First-principles data

1. CsK3Au2Sb2 (Pm): MACE-MPA-0 (machine-learned potential) bulk modulus 19 GPa
2. Be2Zn3CdSe2Te4 (C2), uniaxial [100] strain of -1%: HSE06 a-axis length 5.808 Å, lattice constant b 17.93 Å, c-axis length 5.887 Å, volumetric mass density 5.390 g/cm3, nearest-neighbor distance averaged over all atoms 2.498 Å, min. Be–1NN distance 2.349 Å
3. Ga2Te5 (Cmc2_1): r2SCAN+rVV10 calculated Eg 0.93 eV; vs observed: Ga2Te5 (I4/m): smallest direct gap = 1.36 eV (film, optical absorption corrected for scattering)
4. CsRbY2Se4 (P-6m2): PET-OMAD-S (machine-learned potential) elastic stiffness coefficient c44 23.08 GPa, Poisson's ratio (Voigt–Reuss–Hill average) 0.254, longitudinal acoustic velocity (polycrystalline average) 3.697 km/s, speed of sound (shear waves, polycrystal) 2.124 km/s, Debye temperature (elastic) 225.3 K
5. Fe2CoIr6 (P-31m), +4.5% biaxial strain in the (0001) plane, other dimensions held: PBEsol+DMFT max. long-lived d moment (PM state) 2.382 Bohr magnetons, instantaneous d-shell moment (maximum over sites) 2.695 Bohr magnetons
6. Ba2CoGe (Cm): HSEsol (remark: doubtful) V/N 38.2 Å3/atom
7. TiV2MoSe6 (R3): revTPSS (remark: doubtful: it includes the strain energy of another functional's geometry) E_form -0.73 eV atom⁻¹
8. Cd2MgZn3Te6 (P1): PET-OMat-S (machine-learned potential) E_form -0.53 eV atom⁻¹
9. Zr4CuAg (P4/mmm): MACE-MPA-0 (machine-learned potential) V/N 20.5 Å3/atom
10. PtAuCuZn (Pmmm): rev-vdW-DF2 D(E) averaged from about 0.2 eV below to about 0.2 eV above EF 0.197 states/eV per atom, mean carrier speed at the Fermi energy 7.489 10⁵ m/s
11. paratellurite (TeO2): PBEsol average high-frequency dielectric constant 6.026, n_avg (long-wavelength limit, mean over directions) 2.455, optical anisotropy Δn (ne − no) 0.167; vs observed: electronic permittivity = 5.38 (alpha, tetragonal paratellurite, single crystal, along c, 300 K, FT-IR reflectance), refractive index = 2.35, size of the birefringence = 0.16 (paratellurite, single crystal, at 589 nm)
12. Zr2HfC3 (Immm): LDA D(E) averaged from about 0.2 eV below to about 0.2 eV above EF 0.152 states/eV per atom
13. Ti3Pd (Pm-3n): PBEsol E_form -0.38 eV atom⁻¹
14. GaB4As4Sb (I-4): MS-B86bl E_form 0.03 eV atom⁻¹
15. LiNCO (Cmcm): PBEsol+D3(BJ) (remark: doubtful: it includes the strain energy of another functional's geometry) E_form -0.27 eV atom⁻¹
16. Cs2SeI4 (I4/mmm), +2.4% isotropic strain within the (001) plane: optB88-vdW V/N 52.6 Å3/atom